Simulation summary

Calculations on EuPd2Si2 in I4/mmm with r2SCAN (remark: without LO-TO splitting) yield a highest zone-center phonon of 353 cm-1. When it is measured, the highest zone-centre phonon is 339 cm⁻¹ (tetragonal ThCr2Si2-type, single crystal, 300 K, Raman scattering).

With B3LYP, we obtain for ErPdBi in F-43m an elastic constant C33 of 121 GPa, an elastic constant C44 of 41.3 GPa and an elastic constant C66 of 41.3 GPa.

With HSEsol, we obtain for rock salt LiBr (remark: of the electrons alone, at long wavelengths) a refractive index of 1.83 and a birefringence of 0.000. Experimentally, LiBr (Fm-3m) has a refractive index of 1.783 (cubic, single crystal, at 589 nm, 298 K).

Calculations on wurtzite-stannite Li2CdGeS4 (at the r2SCAN geometry) with r2SCANh yield a calculated band gap of 3.5 eV. Experimentally, it has a band gap of 3.1 eV.

Calculations on kesterite-type Cu2ZnSnS4 with HSEsol yield a volume of 20 Å³/atom. Experimentally, it has a volume of 20.02 Å³/atom (293 K, diffraction).

With vdW-DF2, we obtain for CaB3O3(OH)5·4H2O in P21/c a lattice constant a of 8.552 Å, a lattice constant b of 12.300 Å, a lattice constant c of 10.774 Å and a cell angle β of 114.41 degrees.

With HSE06, we obtain for tetragonal CsPb2Br5 in I4/mcm an isotropic shear modulus of 7.15 GPa, an isotropic Young's modulus of 17.8 GPa, an isotropic Poisson's ratio of 0.242, an elastic constant C11 of 25.4 GPa, an elastic constant C12 of 15.3 GPa and an elastic constant C13 of 5.3 GPa.

Calculations on α-GeTe in R3m with PBE0 yield a volume of 28 Å³/atom. When GeTe (Fm-3m) is measured, the volume is 27.27 Å³/atom (diffraction).

With rVV10, we obtain for ScCu2 in I4/mmm a volume of 15 Å³/atom.

Calculations on eskolaite (Cr2O3) (r2SCAN+U relaxed structure) with G0W0 from r2SCAN yield a calculated band gap of 3.5 eV. In the lab, Cr2O3 (R-3c) shows a band gap of 3.3 eV (crystalline).

Calculations on monoclinic HfO2 with rev-vdW-DF2 yield a formation energy of -3.7 eV/atom. Measurements on it find a formation enthalpy of -1113 kJ/mol (monoclinic, 298 K).

With vdW-DF3-opt2, we obtain for Cr2AlC MAX phase a lattice constant a of 2.830 Å and a lattice constant c of 12.632 Å. Experimentally, it has a = 2.86, c = 12.82 Å (H phase).